1. RbCs4AuP2 [R-3m]: LDA formation energy -0.41 eV/atom
2. Ti2Zn [P-62m]: optPBE-vdW density of states within about 0.2 eV of the Fermi level 1.459 states/eV per atom
3. BeCd2HgTe4 [I-42m]: LDA transverse speed of sound in a polycrystal 1.723 km/s, elastic Debye temperature 185.4 K
4. CaBiO3 [R3], at 5 GPa: PBEsol static dielectric constant 17.1
5. CdP2 [Pna21], -0.5% uniaxial strain along [010]: GW (G0W0 from PBE) calculated smallest direct gap 2.343 eV [measured: unstrained CdP2 (P43212): band gap 2.06 eV (single crystal, 300 K)]
6. In2GaAl3Sb6 [P3m1]: PBEsol (remark: without LO-TO splitting) highest zone-center phonon 317 cm-1
7. La2InCu [Fm-3m]: HSE06 formation energy -0.36 eV/atom
8. TaNi6Cd [P4/mmm]: HISS volume 12.1 Å³/atom
9. Tl2GeSeTe [P21/m]: PBEsol electron effective mass 0.20 m_e
10. SrAuSi [P63/mmc]: PBEsol bulk modulus 69 GPa
11. LiThNTe [R-3m]: r2SCAN+D4 static dielectric constant 16.4
12. WIn2AsO8 [Cmmm]: r2SCAN lowest optical phonon at the zone centre (negative if imaginary) -31.36 cm⁻¹
13. TaNiGa [F-43m], -2% biaxial strain parallel to (001): r2SCAN energy relative to the unstrained cell 13.24 meV/atom, mean in-plane stress, positive in tension -7.025 GPa
14. YSi2NbO8 [I-4m2]: PBEsol hole mass (harmonic mean over directions) 2.407 m_e, shear modulus (Hill average) 94.61 GPa, Young's modulus (Hill average) 246.5 GPa, elastic constant C11 387.5 GPa, elastic constant C12 60.27 GPa
15. CaIn2PbBr6 [R3]: LDA calculated band gap 2.87 eV
16. CaIn3Pd4 [Im-3m]: PET-OMAD-S (machine-learned potential) formation energy -0.60 eV/atom
17. Pt3Cd2Cu [P-3m1]: HSE06 (remark: without LO-TO splitting) highest zone-center phonon 226 cm-1
18. cubic gallium mononitride, +4.5% [110]/[001] shear strain: DD-r2SCANH+SOC calculated band gap 3.29 eV [measured: unstrained GaN (zincblende, F-43m): band gap 3.3 eV (0 K)]
19. Sr4As2BrI [R-3m]: HISS (remark: without LO-TO splitting) highest zone-center phonon 191 cm-1
20. Bi3AsS6 [R3m]: r2SCAN+D3(BJ) hole mass (harmonic mean over directions) 8.320 m_e
21. InAl3N4 [P3m1], +3% uniaxial strain along [0001]: PET-MAD-S 1.6 (machine-learned potential) volume 11.8 Å³/atom
22. MoC [Cmcm], on the lattice of MoB: optB88-vdW density of states within about 0.2 eV of the Fermi level 0.504 states/eV per atom, mean Fermi velocity 5.119 10⁵ m/s
23. Pb2GeSn [P3m1], -0.8% biaxial strain parallel to (0001): r2SCAN+SOC calculated band gap 0.00 eV
24. LaInSe2 [Pmn21]: PET-OMat-S (machine-learned potential) (remark: doubtful) mean lattice thermal conductivity at 300 K 1.115 W/(m K), mean lattice thermal conductivity at 300 K with a single isotope of each element 1.118 W/(m K)
25. RbK2LuBr6 [R3]: MACE-MPA-0 (machine-learned potential) volume 41.1 Å³/atom
26. WAl2 [Cmcm]: optB88-vdW volume 15.3 Å³/atom
27. CuAu2NiIn [P3m1], at the lattice parameters of CuAu2AgIn: r2SCAN calculated band gap 0.00 eV
28. SrCaAu2Ga2 [P-3m1], uniaxial strain ∥ [1-100]: +0.75%: SevenNet-0 (machine-learned potential) volume 24.0 Å³/atom
29. Sr4Zn [I4/m]: r2SCAN (remark: without LO-TO splitting) highest zone-center phonon 110 cm-1
30. MgCd2Se3 [Cmc21], +1% biaxial strain parallel to (001): HSE06 (remark: without LO-TO splitting) highest zone-center phonon 272 cm-1
31. CsRb2Br3 [P-3m1]: N12 lowest optical phonon at the zone centre (negative if imaginary) 33.72 cm⁻¹, mean electronic relative permittivity 2.446, long-wavelength refractive index (mean over directions) 1.564, birefringence (extraordinary less ordinary index) 0.003
32. Ga2NSb [Pmc21], uniaxial strain ∥ [100]: +1.2%: r2SCAN longest distance from Sb to its first shell of neighbours 2.682 Å, mean transverse strain -0.338 %